Within rSCAN, GeRh₅ [C2/m, No. 12] (pressurized to 6 GPa) is found to have a theoretical band-gap energy of 0.00 eV.
Within AM05, Ag₂Co₂In₃Sb₃ [P3m1, No. 156] (pressurized to 8 GPa) is found to have a theoretical band-gap energy of 0.00 eV.
2H-Te₂V was studied in r2SCAN meta-GGA (remark: doubtful: the gap is so narrow that the bands may be crossed or inverted), where its theoretical band-gap energy equals 0.04 eV.
KTlAu2I4 [I222] (-2.4% biaxial strain in the (010) plane) was studied in HSE06 hybrid DFT, where its theoretical band-gap energy equals 3.52 eV.
When unstrained Bi2Ge3Te6 (R-3m) is measured, the band gap is 0.24 eV (0 K, intrinsic conductivity against temperature). Within HSE12, Bi₂Ge₃Te₆ [R3m, No. 160] (+1.5% uniaxial strain parallel to [112̄0]) is found to have a theoretical band-gap energy of 0.00 eV.
Within PBEsol+DMFT, CoNiSn [F4̄3m, No. 216] (remark: not the ground state) is found to have a theoretical band-gap energy of 0.00 eV.
Within HSE06 hybrid DFT, NiVO4 [C2/m] (+1.5% uniaxial strain along [010]) (remark: doubtful) is found to have a theoretical band-gap energy of 0.87 eV.
Au₄Ga₃Pb₃ [P3m1, No. 156] was studied in HSE06 hybrid DFT, where its theoretical band-gap energy equals 0.00 eV.
Within HSE06 hybrid DFT, Al₂Cd₃S₅Se [R3, No. 146] is found to have a theoretical band-gap energy of 2.99 eV.
Within HSE03, AlCuOSe [P4/nmm, No. 129] is found to have a theoretical band-gap energy of 0.00 eV.
Li₄Lu [I4/m, No. 87] was studied in r²SCAN+rVV10, where its theoretical band-gap energy equals 0.00 eV.
In the lab, unstrained Bi2S3 (orthorhombic, Pnma) shows a band gap of 1.3 eV. Bi₂S₃ [P31c, No. 159] ((0001) plane strained biaxially by -0.8%) was studied in MN12-SX, where its theoretical band-gap energy equals 1.74 eV.
GaO₅SrTa [C2/c, No. 15] (+0.75% uniaxial strain parallel to [010]) was studied in r2SCAN meta-GGA, where its theoretical band-gap energy equals 4.07 eV.
Within mBEEF, CuNiZr₄ [I422, No. 97] is found to have a theoretical band-gap energy of 0.00 eV.
Experimentally, unstrained Al2O3 (θ, C2/m) has a band gap of 7.4 eV. theta-Al₂O₃ [C2/m, No. 12] (+3.6% uniaxial strain parallel to [100]) was studied in M06, where its theoretical band-gap energy equals 7.46 eV.
GeLaPd₂Sb [P4/nmm, No. 129] was studied in GGA-PBEsol, where its theoretical band-gap energy equals 0.00 eV.
Within HLE17, C₅FeO₅ [C2/c, No. 15] (pressurized to 3 GPa) is found to have a theoretical band-gap energy of 3.45 eV.
Within DFT-LDA, ordered SrIn₀.₇₅Al₀.₂₅ [Pmm2, No. 25] is found to have a theoretical band-gap energy of 0.00 eV.
As₂Ga₂NSb [Imm2, No. 44] was studied in r2SCAN meta-GGA, where its theoretical band-gap energy equals 0.00 eV.
Within WC, CdPb₆STe₆ [R3m, No. 160] is found to have a theoretical band-gap energy of 0.58 eV.
Within PBE0, Pb7SnS6Se2 [P2/m] (+3% biaxial strain in the (100) plane, other dimensions held) (remark: doubtful: the k-points may have missed a band edge, or a crossing of bands) is found to have a theoretical band-gap energy of 1.35 eV.
Experimentally, CdS (wurtzite, zincblende) has a band gap of 2.42 eV (300 K, direct). CdS [P3m1, No. 156] was studied in HISS+SOC, where its theoretical band-gap energy equals 2.59 eV.
Sc3Ru2Ga [P4/mmm] (-2% biaxial strain in the (001) plane) was studied in GGA-PBEsol, where its theoretical band-gap energy equals 0.00 eV.
C₈H₂₆Al₂N₄ [P1̄, No. 2] (pressurized to 3 GPa) was studied in r²SCAN+D3(BJ), where its theoretical band-gap energy equals 4.22 eV.
In the lab, NaScTe2 (R-3m) shows a band gap of 1.2 eV (powder, optical absorption). NaScTe₂ [R3̄m, No. 166] was studied in HSE06 hybrid DFT, where its theoretical band-gap energy equals 1.46 eV.
Within GGA-PBEsol, AgF₆Na₂Tl [R3, No. 146] (pressurized to 7.5 GPa) is found to have a theoretical band-gap energy of 0.74 eV.
Within GGA-PBEsol, C₅TaTi₃W [R3m, No. 160] is found to have a theoretical band-gap energy of 0.00 eV.
Experimentally, unstrained InNaO2 (rhombohedral delafossite, R-3m) has a band gap of 3.9 eV (powder, diffuse reflectance spectroscopy). InNaO₂ [R3̄m, No. 166] (-2.4% uniaxial strain parallel to [11̄00]) was studied in r²SCAN0, where its theoretical band-gap energy equals 4.73 eV.
Within PBEsol+SOC, V2Mn4GeSi [P4/mmm] is found to have a theoretical band-gap energy of 0.00 eV.
Within HSE06 hybrid DFT, Sr4Ca2SnGeSe8 [C2/m] (+3.6% shear strain between [001] and [010]) is found to have a theoretical band-gap energy of 2.26 eV.
Al₈Cu₃NiRu₄ [Amm2, No. 38] ((010) plane strained biaxially by -0.5%) was studied in BEEF-vdW, where its theoretical band-gap energy equals 0.00 eV.
CoCr [Pm3̄m, No. 221] was studied in GGA-PBEsol (remark: doubtful), where its theoretical band-gap energy equals 0.00 eV.